Calculated properties

Ta3WMo2 (space group P4/mmm), (110) surface plane, 6.8 Å film by r²SCAN -> electronic density of states near the Fermi level (within about 0.2 eV) 0.998 states/eV per atom
Na3InP2 (space group P21/c) by HSE06 -> calculated largest spacing between adjacent energy levels near the Fermi level 1.428 eV, calculated HOMO-LUMO gap 1.428 eV; vs experimental value: band gap = 1.37 eV (powder, UV-Vis reflectance)
rock-salt ScS (space group Fm-3m) by r²SCAN+rVV10 -> electronic density of states near the Fermi level (within about 0.4 eV) 0.535 states/eV per atom
SrSm2Al2O7 (space group I4/mmm) by BEEF-vdW -> heat of formation -3.1 eV atom⁻¹